rocksalt titanium(III) nitride, under uniaxial strain of +1.5% in the [111] direction
functional: PET-MAD-S 1.6 (machine-learned potential)
volume: 9.6 Å³ per atom
expt.: unstrained TiN (Fm-3m): volume 9.51 Å³/atom (diffraction)

SnGeSb4Te8 (Cm), -2% uniaxial strain along [001]
functional: GGA-PBE
volume: 34.0 Å³ per atom

Ag2PNS4 (Cm)
functional: LDA
volume: 17.7 Å³ per atom

In5AlSb2As4 (Pmm2)
functional: r²SCAN
volume: 29.6 Å³ per atom

NaAgSc2Te4 (P4/mmm)
functional: r²SCAN
volume: 26.7 Å³ per atom

4H-stannic sulfide
functional: LDA
volume: 21.5 Å³ per atom

beta-trisilicon tetranitride, starting from the P63 structure
functional: non-SCC DFTB (tight binding)
volume: 10.5 Å³ per atom
expt.: volume 10.40 Å³/atom (295 K, diffraction)

KSn4P3O12 (R3c), +2.4% (0001) biaxial strain
functional: GGA-PBE
remark: doubtful: the cells may differ in a second way, such as a distortion that only some of them made, so their differences needn't come from the stated change
volume: 19.1 Å³ per atom
expt.: unstrained KSn4P3O12 (R3c): volume 16.74 Å³/atom (293 K, diffraction)

In6SbAs5 (P3m1), under uniaxial strain of -3% in the [0001] direction
functional: PBE+D3(BJ)
volume: 29.4 Å³ per atom

cupric sulfide (CuS) (P42/mmc)
functional: MACE-MPA-0 (machine-learned potential)
volume: 18.0 Å³ per atom
expt.: CuS (P63/mmc): volume 16.96 Å³/atom (295 K, diffraction)

YScInN3 (P-3m1), P-3m1 site ordering, fraction of unlike pairs = 33%
functional: GGA-PBEsol
volume: 12.7 Å³ per atom

Pb4HgSnS6 (P-3m1)
functional: GGA-PBE
volume: 25.8 Å³ per atom

GaAl6P7 (R3m), under uniaxial strain of +2% in the [1-100] direction
functional: MACE-MPA-0+D3(BJ) (machine-learned potential)
volume: 20.3 Å³ per atom

MgZrTa2O8 (P2)
functional: MACE-MPA-0 (machine-learned potential)
volume: 12.0 Å³ per atom

beta-trigermanium tetranitride (P63/m)
functional: PET-OMat-S (machine-learned potential)
volume: 12.7 Å³ per atom

CsSnClBr2 (P4/mmm)
functional: MACE-MPA-0+D3(BJ) (machine-learned potential)
volume: 37.3 Å³ per atom

Re2O4Cl5 (P1), +1.5% (001) biaxial strain
functional: rev-vdW-DF2
volume: 22.2 Å³ per atom
expt.: unstrained Re2O4Cl5 (P1): volume 22.82 Å³/atom (diffraction)

ordered CdSe0.25Te0.75 (P-4m2)
functional: GGA-PBEsol
remark: doubtful
volume: 32.7 Å³ per atom

Bi7Sb (R3m), under uniaxial strain of -1% in the [0001] direction
functional: r²SCAN
volume: 35.9 Å³ per atom

PrCo3Si2 (Imma)
functional: GGA-PBE
volume: 14.2 Å³ per atom

siderite (iron(II) carbonate) (R-3c), +1.6% (0001) biaxial strain
functional: GGA-PBEsol
volume: 9.5 Å³ per atom
expt.: unstrained FeCO3 (R-3c): volume 9.77 Å³/atom (diffraction)

LaYCuS4 (I4mm), under an applied pressure of 15 GPa
functional: PET-MAD-S 1.6 (machine-learned potential)
volume: 17.9 Å³ per atom

Mg2GeO2Se2 (Cm), -3% uniaxial strain along [010]
functional: GGA-PBEsol
volume: 19.5 Å³ per atom

PbFe2SnO6 (P4/mmm), at 1.5 GPa
functional: GGA-PBEsol
volume: 10.9 Å³ per atom

Pt2S2SeTe (C2/m), +1% uniaxial strain along [010]
functional: rev-vdW-DF2
volume: 21.3 Å³ per atom

Ba2CuTe3 (P-6), under an applied pressure of 8 GPa
functional: PET-OMAD-S (machine-learned potential)
volume: 33.4 Å³ per atom

HgBr (I4/mmm)
functional: rev-vdW-DF2
volume: 30.8 Å³ per atom
expt.: volume 30.00 Å³/atom (diffraction)

Sr2TiZnO6 (P4/mmm)
functional: GGA-PBEsol
volume: 11.9 Å³ per atom

Li5ZrNAs2 (P4/mmm)
functional: r²SCAN
volume: 15.2 Å³ per atom

CdInAlO4 (R3m)
functional: LDA
volume: 12.0 Å³ per atom

Fe2CoPdNi4 (Pmmm)
functional: GGA-PBEsol
volume: 11.2 Å³ per atom

NbW (R-3m)
functional: MACE-MPA-0 (machine-learned potential)
volume: 17.6 Å³ per atom